{"formula": "RuW3O8", "sg": "Immm", "xc": "PET-OMAD-S (machine-learned potential)", "incompressibility [GPa]": 268}
{"formula": "MgMn5SSe5", "sg": "Cm", "xc": "HSE", "remark": "not the ground state", "avg. NN distance at the Mn site (6 neighbors) [Å]": 2.722}
{"formula": "HfTa2WC4", "sg": "Pmm2", "xc": "GGA-PBEsol", "remark": "without LO-TO splitting", "top zone-centre optical mode [cm⁻¹]": 707}
{"formula": "GaAl2N3", "sg": "I-4m2", "case": "+2.4% uniaxial deformation along [100]", "measured": "GaAl2N3 (alloy, P63mc): band gap 4.87 eV (film, optical transmittance and reflectance)", "xc": "GGA-PBEsol", "calculated bandgap [eV]": 3.02}
{"formula": "BaRh2Zn", "sg": "R-3m", "xc": "MS-PBEl", "calculated bandgap [eV]": 0.00}
{"formula": "RuIr2", "sg": "P-3m1", "xc": "optB88-vdW", "density of states N(E) averaged over approximately EF ± 0.2 eV [states/eV per atom]": 0.964, "average Fermi velocity [10⁵ m/s]": 6.194}
{"formula": "SrZn2Ga3", "sg": "P6/mmm", "xc": "DFT-LDA", "formation energy per atom [eV/atom]": -0.28}
{"formula": "Zr3InB", "sg": "Pm-3m", "xc": "optPBE-vdW", "mean atomic volume [Å^3/atom]": 20.4}